With SevenNet-0 (machine-learned potential), we obtain for lead zirconium platinum oxide (Pb$_{3}$ZrPtO$_{7}$) (#107) an atomic volume of 15.2 Å3/atom. With DFT (r2SCAN), we obtain for indium gallium aluminum oxide (InGa$_{2}$AlO$_{6}$) (#146) a calculated energy band gap of 3.40 eV. Calculations on RuFe (Cmmm) with DFT (LDA) yield a D(E) averaged from about 0.2 eV below to about 0.2 eV above E$_{F}$ of 1.416 states/eV per atom, a mean Fermi velocity ⟨v$_{F}$⟩ of 3.499 10⁵ m/s, a degree of spin polarisation around E$_{F}$ of -3.75 % and a largest local magnetic moment (spin contribution) of 2.505 Bohr magnetons. With DFT (PBE), we obtain for Cd6S3Se2Te (P3m1) (-0.75% biaxial strain in the (0001) plane) a strain perpendicular to the (0001) plane of 0.642 %. With DFT (PBEsol), we obtain for lithium silver chloride (LiAgCl$_{2}$) (#166) (uniaxial strain ∥ [0001]: -3%) a m$_{h}$* (harmonic average over directions) of 0.982 mₑ, an E$_{strained}$ − E$_{unstrained}$ of 1.720 meV/atom and a stress along the uniaxial loading direction (positive for tension) of -0.944 GPa. With PET-OMat-S (machine-learned potential), we obtain for intermetallic Sn$_{4}$CuAu$_{3}$ (#164) (+1% equibiaxial strain in (0001)) an E$_{strained}$ − E$_{unstrained}$ of 1.652 meV/atom and an average in-plane stress (tensile positive) of 1.126 GPa. With revPBE, we obtain for Cd2SSe (Cm) (Cm order with 50% unlike pairs) (remark: doubtful: it includes the strain energy of another functional's geometry) an E$_{rel}$ (reference: Cm ordering, 44% unlike pairs) of -0.977 meV/atom. Experiment gives ZrN (Fm-3m) a volume of 11.99 Å³/atom (diffraction). Calculations on zirconium nitride (ZrN) (#194) with DFT (r2SCAN) yield an atomic volume of 12.1 Å3/atom. Calculations on Sr2TiNbO6 (P4/mmm) (-3% biaxial strain in the (001) plane) with DFT (PBE) (remark: doubtful: the k-mesh, or the interpolation on it, may be too coarse) yield a D(E) averaged from about 0.2 eV below to about 0.2 eV above E$_{F}$ of 0.193 states/eV per atom. Calculations on a nanosheet of HfTiS$_{2}$Se$_{2}$ with PW91 yield a calculated energy band gap of 0.00 eV. Calculations on Ca$_{2}$FeSbO$_{6}$ (#11) with DFT (PBE) (remark: not the ground state) yield a minimum first-shell distance around Fe of 1.996 Å and a first-shell Fe bond distance (max.) of 2.113 Å. With PBEsol+D3(BJ), we obtain for gallium antimonide (GaSb) an atomic volume of 28.1 Å3/atom. Calculations on Ag$_{2}$MgC$_{2}$O$_{6}$ (#148) with DFT (PBEsol) yield an atomic volume of 10.9 Å3/atom. With DFT (PBE), we obtain for Mg2Zn3Te5 (R3m) an atomic volume of 31.5 Å3/atom. With WC, we obtain for strontium palladium oxide (Sr$_{2}$PdO$_{3}$) (#71) ([001] axis strained by +2%, remaining dimensions unchanged) a lowest q = 0 optical phonon frequency ν$_{opt}$ (minus sign if imaginary) of -163.1 1/cm. With DFT (r2SCAN), we obtain for magnesium cadmium zinc oxide (MgCdZnO$_{3}$) (#4) (+3% equibiaxial strain in (001)) an electron effective mass m* of 0.25 mₑ. Calculations on intermetallic ReAuZn$_{2}$ (#123) with PET-OMat-S (machine-learned potential) yield a lowest q = 0 optical phonon frequency ν$_{opt}$ (minus sign if imaginary) of 43.95 1/cm. With HSE06@PBE, we obtain for calcium magnesium antimonide (CaMg$_{2}$Sb$_{2}$) (#164) (+0.75% equibiaxial strain in (0001)) a calculated energy band gap of 1.24 eV. Calculations on K3NaS2O8 (P-3m1) with rSCAN yield a calculated energy band gap of 6.28 eV. With GFN1-xTB (tight binding), we obtain for PbSi$_{3}$C$_{4}$ (#8) (remark: doubtful) a m$_{h}$* (harmonic average over directions) of 1.897 mₑ. Calculations on Mo2Co (Fm-3m) (at 1.5 GPa) with DFT (PBE) yield a calculated energy band gap of 0.00 eV. Experimentally, LaSb (NaCl type (B1), Fm-3m) at ambient pressure has a = 6.48 Å. With DFT (r2SCAN), we obtain for rock-salt LaSb (at a pressure of 2 GPa) a length of lattice vector a of 6.487 Å, a ρ$_{calc}$ of 6.344 g/cm³, an average nearest-neighbor distance of 3.243 Å, a minimum first-shell distance around La of 3.243 Å, a first-shell La bond distance (max.) of 3.243 Å and a volume change of -3.352 %. Calculations on CsPbClBr$_{2}$ (#123) with PET-OMAD-S (machine-learned potential) yield a lowest q = 0 optical phonon frequency ν$_{opt}$ (minus sign if imaginary) of -32.23 1/cm. Calculations on tantalum niobium vanadium nitride (TaNbV$_{2}$N$_{4}$) (#25) (+3% (001) biaxial strain, out-of-plane dimension fixed) with DFT (PBEsol) yield an average nearest-neighbor distance of 2.160 Å, a minimum first-shell distance around N of 2.146 Å and a first-shell N bond distance (max.) of 2.208 Å.